compound, space group, system, method, theoretical band gap [eV], expt.
Ti2CuAl3, "R-3m, #166", -, LDA, 0.00, -
Ti4MgCd, Cmmm, -, HSEsol, 0.00, -
ZnO, P63mc, -1% biaxial strain in the (11-20) plane, PBEsol, 0.61, "unstrained ZnO (phase not stated): band gap 3.37 eV (direct, bulk, approximate)"
BeAg2SiTe4, "I-4, #82", -, WC, 0.89, -
ScPdZnSn, F-43m, -, HSE06, 0.00, -
ordered In0.25Ga0.75Te0.75S0.25, "P3m1, #156", "(0001) biaxial strain, ε∥ = +2%, ε⊥ = 0", HSE06+D3, 1.02, -
ordered Cs0.2Rb0.2Li0.6Br, "Cm, #8", -, evGW0@r2SCAN, 7.05, -
Ru2PtPd, P4/mmm, -, PBEsol+DMFT, 0.00, -
SiP, "P-3m1, #164", -, LAK, 0.98, SiP (Cmc21): band gap 1.71 eV
ordered Si0.5Sn0.5O2, "Cmmm, #65", -, DD-RSH-CAM, 5.86, -
AlSiS, "C2/m, #12", -, HSE06, 1.53, -
MgCd2BiClI2, "Pm, #6", -, DD-r2SCANH, 1.17, -
YNi2B2C, "I4/mmm, #139", (100) plane strained biaxially by +1.2%, HSE06, 0.00, "unstrained YNi2B2C (I4/mmm): band gap 0 eV (a metal, no gap)"
ordered Hf0.5Ti0.5Mo, "P4/mmm, #123", -, PBEsol, 0.00, -
Ta2NbWS6, R3, -, TM, 0.00, -
LaCoAl, "C2/m, #12", -, MS-PBEl, 0.00, -
AuAlS2, "C2/c, #15", (001) plane strained biaxially by -0.75%, HSE06, 1.50, -
ZrAgCuSn, F-43m, -, HSE06, 0.00, -
Sc2S, "P-3m1, #164", in the unit cell of Sc2Se, MS-PBEl, 0.00, -
LaBiRuAlO6, R3, -, TPSS, 0.00, -
SrCu2Te2, "I4/mmm, #139", uniaxially strained by +2.4% along [100], HSE06, 1.08, -
PtAu3, Pm-3m, on the lattice of PtPd3, r2SCAN+SOC, 0.00, -
Sc3AlN4, I4/mmm, -, r2SCAN, 0.77, -
Ti4CoPd, P4/mmm, -, HSE06, 0.00, -
ordered In0.5Al0.5S, "P-1, #2", -, WC, 0.20, -
SnSi3GeO9, "C2, #5", -, HSE06, 4.73, -
Zr2TaRh, "P4/mmm, #123", in the unit cell of Ti2TaRh, MS1, 0.00, -
AgAlSiSe4, "I-4, #82", -, HSE06, 2.89, -
PdIrGe, "P63mc, #186", -, PBEsol+DMFT, 0.00, -
MgZn2SSe2, P3m1, on the lattice of MgCd2SSe2, PBEsol, 0.35, -
LuScTa2O8, C2, -, WC, 3.78, -
IrNi5, Cmmm, -, r2SCAN+rVV10, 0.00, -